Crystal & Symmetry & System & experimental value & Theory & Remark & Highest-frequency Γ mode without LO–TO splitting [cm⁻¹] \\
\hline
Mg2Co2Pb & P4/mbm & - & - & SevenNet-l3i5 (machine-learned potential) & doubtful: it relaxed to a cell whose proportions differ from the given one's by over 8%; without LO-TO splitting & 264 \\
Mn3FeNi4 & P4/mmm & - & - & rVV10 & without LO-TO splitting & 266 \\
Al3NiPtZnZr3 & P-6, #174 & - & - & GGA-PBEsol & without LO-TO splitting & 356 \\
NO3Sc4 & Pm-3m, #221 & - & - & HSE06 hybrid DFT & without LO-TO splitting & 506 \\
Ag5In2Sn & I4/mmm, #139 & - & - & PET-OMat-S (machine-learned potential) & without LO-TO splitting & 162 \\
AlCo4Hf3 & R-3m, #166 & - & - & PET-OMat-S (machine-learned potential) & without LO-TO splitting & 264 \\
F6HfLi2 & P-31m, #162 & 3 GPa & - & r2SCAN meta-GGA & without LO-TO splitting & 606 \\
Co2In2SnSb & R3m & - & - & MACE-MPA-0 (machine-learned potential) & without LO-TO splitting & 192 \\
C7H10NO5P & P-1, #2 & - & - & rVV10 & without LO-TO splitting & 3150 \\
PdPtV6 & Pm-3, #200 & - & - & GGA-PBEsol & without LO-TO splitting & 286 \\
HfNNb2 & P4/nmm, #129 & - & - & r2SCAN meta-GGA & without LO-TO splitting & 548 \\
BeCd2Te2Se & Cm & - & - & GGA-PBEsol & without LO-TO splitting & 472 \\
C16H12N2O8PtS4 & P-1 & - & - & HSE06+D3(BJ) & doubtful: the cell isn't fully relaxed; without LO-TO splitting & 3271 \\
C7H8O2Te & P-1, #2 & - & - & r2SCAN+D3(BJ) & without LO-TO splitting & 3226 \\
CO2 & R-3c, #167 & 2 GPa & CO2 (alpha-CO2 (cubic), Pa-3): highest zone-centre phonon 2344 cm⁻¹ (film, 65 K, infrared transmission spectroscopy) & rVV10 & without LO-TO splitting & 2324 \\
Br2Cl4Rb2Te & I4/mmm, #139 & - & - & optB88-vdW & without LO-TO splitting & 261 \\
Nb7Ru & Im-3m, #229 & - & - & MACE-MPA-0 (machine-learned potential) & without LO-TO splitting & 218 \\
Co6TaW & I4mm, #107 & - & - & SevenNet-0 (machine-learned potential) & without LO-TO splitting & 230 \\
AgAl3Cu3 & I4mm, #107 & - & - & MACE-MPA-0 (machine-learned potential) & without LO-TO splitting & 310 \\
Ca6IrO & P-31m, #162 & - & - & SevenNet-l3i5 (machine-learned potential) & without LO-TO splitting & 302 \\
CoPd2 & C2/m, #12 & FM & - & GGA-PBEsol & without LO-TO splitting & 265 \\
As2In5NP2 & R3m, #160 & - & - & PET-OMAD-S (machine-learned potential) & without LO-TO splitting & 499 \\
CaZrO3 & R-3c & - & - & GGA-PBEsol & without LO-TO splitting & 784 \\
AsLaPt5 & P4/mmm, #123 & - & - & PET-OMat-S (machine-learned potential) & without LO-TO splitting & 206 \\
BaIrO6Sc & P312, #149 & - & - & MACE-MPA-0 (machine-learned potential) & without LO-TO splitting & 669 \\
GeN8Si4Sn & I-4, #82 & - & - & GFN1-xTB (tight binding) & without LO-TO splitting & 881 \\
C12H4I4O2S4 & P-1 & at 3 GPa & - & rVV10 & without LO-TO splitting & 3167 \\
Ni6SiTa & P4/mmm, #123 & - & - & PET-OMat-S (machine-learned potential) & without LO-TO splitting & 298 \\
AuCu3Sn4 & P-3m1 & - & - & PET-MAD-S 1.6 (machine-learned potential) & without LO-TO splitting & 224 \\
MnNi2 & Immm, #71 & - & - & SevenNet-l3i5 (machine-learned potential) & not the ground state; without LO-TO splitting & 242 \\
Co9Hf2Lu & R-3m, #166 & - & - & PET-OMat-S (machine-learned potential) & without LO-TO splitting & 317 \\
Cu2Ni3Pt & P-3m1, #164 & - & - & PET-OMat-S (machine-learned potential) & without LO-TO splitting & 263 \\